Formula; Space group; System; experiment; Method; Remark; Calculated band gap [eV]
Sc2O2Se; I4/mmm, tetragonal; -; -; RPBE; -; 1.19
CsCuCl3; Pm-3m; -; CsCuCl3 (perovskite): optical gap = 2.2 eV (film, direct, UV-Vis Tauc plot); PBE+D3; -; 0.00
beta-Si3N4; P63/m, hexagonal; -; Si3N4 (amorphous): band gap = 5.0 eV (stoichiometric); PBE; -; 4.16
CuAl2-type AgIn2; -; -; band gap = 0 eV (C16, a metal, no gap); PBE; -; 0.00
InTaO4; Cmmm, orthorhombic; -; -; PBEsol0; -; 4.82
Sc3Al2InN6; P31m; -; -; r2SCANh; -; 3.30
HfTiO4; Pmn21; +2.25% biaxial strain in the (001) plane, other dimensions held; HfTiO4 (orthorhombic, Pbcn): optical gap = 3.42 eV (film, as deposited, indirect allowed transition, XPS Hf:Ti 0.48:0.52, optical absorption); PBE; -; 3.23
FeTeS; Pmn21, orthorhombic; shear strain of +4.5% between the [001] and [100] directions; -; HSE06; -; 1.38
Cd4Te3Se; P-43m; -; -; LDA; -; 0.43
LiInO2; I41/amd; +2% uniaxial strain along [001]; unstrained LiInO2 (tetragonal, I41/amd): band gap = 4.0 eV (powder, UV-vis diffuse reflectance); PBE; -; 1.67
In4PAs3; P-43m; -; -; optB88-vdW; -; 0.00
Au2In2SSe3; C2, monoclinic; -; -; PBE+D3; -; 0.84
delta2-MoN; -; shear strain of +6.75% between the [11-20] and [0001] directions; unstrained MoN (phase not stated): band gap = 0 eV (a metal, no gap); SCAN; -; 0.00
ordered Mg0.375Zn0.625O; Cm, monoclinic; (100) plane strained biaxially by -0.75%; -; PBEsol; -; 1.45
HfSiO4; P21/c, monoclinic; -; HfSiO4 (amorphous): band gap = 6.0 eV; r2SCAN; -; 3.59
In2Y3Al3N8; Pm, monoclinic; -; -; PBEsol; -; 0.92
InBP2; R3, rhombohedral; -; -; HSE06+D3(BJ); -; 0.00
Ba3CdSn4O12; Pmm2, orthorhombic; -; -; PBEsol; doubtful; 1.03
Sr3HfZr2O9; P4/mmm, tetragonal; -; -; HSE06@PBE; -; 5.26
TiCu3O4; P2/m, monoclinic; -; TiCu3O4 (phase not stated): optical gap = 2.15 eV (powder, Tauc plot with exponent 1/2, UV-Vis DRS Tauc plot); PBEsol; -; 0.00
MnFe2Pd3Ni6; Pmm2, orthorhombic; (001) plane strained biaxially by +1.6%; -; PBEsol; -; 0.00
cinnabar-type CdTe; -; -; CdTe (sphalerite, F-43m): band gap = 1.5 eV (at Γ); r2SCAN+rVV10; -; 0.72
ZB GaAs; -; (110) plane strained biaxially by -2%; unstrained GaAs (sphalerite, F-43m): band gap = 1.42 eV (298 K); GW (G₀W₀@PBE); -; 1.11
MgSc2SiO6; P-6m2, hexagonal; at 3 gigapascals; -; GW (G₀W₀@PBEsol); -; 3.87
HfTi2O6; C222, orthorhombic; -; -; TPSS; -; 3.95
rhombohedral LaAlO3; -; +2.4% [1-100] uniaxial strain, lateral dimensions fixed; unstrained LaAlO3 (rhombohedral perovskite, R-3c): band gap = 5.5 eV (single crystal, 300 K, VUV optical absorption); HSE06@PBE; -; 5.58
ordered In0.5Al0.5P; P-4m2, tetragonal; with the lattice vectors of GaAlP2; In0.5Al0.5P (zincblende random alloy, F-43m): smallest direct gap = 2.6 eV (film, low-temperature optical absorption); rVV10; -; 1.48
ordered GaTe0.25Se0.75; P-3m1, trigonal; shear strain of +6.75% between the [11-20] and [0001] directions; -; HSE06@PBE; -; 1.28
CaAl2ZrO6; P4/mmm, tetragonal; -; -; HSE06@PBE; -; 3.66
FePS3; C2/m, monoclinic; +2.4% biaxial (001) strain at constant perpendicular cell length; -; HSE06; not the ground state; 2.70
Sc4InN5; Immm; -; -; r2SCAN; -; 1.00
H2InFeO4; Pm, monoclinic; -; -; PBE+U; -; 2.50